Calculated properties

Co$_3$CuAl$_4$ [P2/m, monoclinic], +3.6% axial strain in the [001] direction by mBEEF => volume 12.0 Å³ per atom
BaRhO6I [P312], at 10 GPa by PBEsol (remark: doubtful: two programs disagree under PBEsol) => volume 14.2 Å³ per atom
Ti$_6$RuPd [Pm$\bar{3}$, cubic] by r2SCAN => volume 15.8 Å³ per atom
K$_5$H$_4$F [R$\bar{3}$m, rhombohedral] by vdW-DF => volume 23.0 Å³ per atom
antiperovskite Ti$_3$InN, -1% (001) biaxial strain by SOGGA => volume 14.2 Å³ per atom
Zr$_2$AuZn$_3$ [R$\bar{3}$m, rhombohedral] by PET-OMat-S (machine-learned potential) => volume 17.6 Å³ per atom
C15 TiCo$_2$ by PET-OMat-S (machine-learned potential) => volume 12.2 Å³ per atom [observed: volume = 12.55 Å³/atom (diffraction)]
NbSnPt$_2$S$_8$ [P2/m, monoclinic] by r²SCAN+rVV10 => volume 20.3 Å³ per atom